Calculated properties

When orthorhombic F2Hg (Cmce) is calculated with HSE06, the theoretical band gap is 2.76 eV.
When hexagonal B2Mn6Si (P-6) is calculated with r2SCAN, the theoretical band gap is 0.00 eV.
We ran HSE06 on trigonal K3Nb2O9Os (P-3m1) and found that its theoretical band gap is 1.37 eV.
When triclinic Li4Nb2Ni3O16Pd3 (P1) is calculated with r2SCAN+U, the theoretical band gap is 1.41 eV.
We ran r2SCAN+rVV10 on GaGeO2 (C2/m) (no spin) and found that its theoretical band gap is 2.08 eV.
We ran DD-RSH-CAM on monoclinic Ca3N2 (C2/m) and found that its theoretical band gap is 1.45 eV. As measured, Ca3N2 (α, anti-bixbyite, Ia-3) has a band gap of 1.55 eV.
When CoAlCrBSe6 (C2/m) is calculated with r2SCAN+rVV10, the theoretical band gap is 0.00 eV.
When Ti3Ag2Ge3 (P21/c) is calculated with r2SCAN, the theoretical band gap is 0.00 eV.
When cubic NNaO3 (P4_332) is calculated with GW (G0W0 from r2SCAN), the theoretical band gap is 9.60 eV.
We ran HSE06 on tistarite (O3Ti2) and found that its theoretical band gap is 1.71 eV. Measurements on O3Ti2 (R-3c) find a band gap of 0.1 eV (corundum, earlier experiment).
When monoclinic AlO5RhTi (P2/c) (no spin) is calculated with r2SCAN+U, the theoretical band gap is 1.41 eV.
We ran r2SCAN on orthorhombic CaCo3Cu5 (Amm2) and found that its theoretical band gap is 0.00 eV.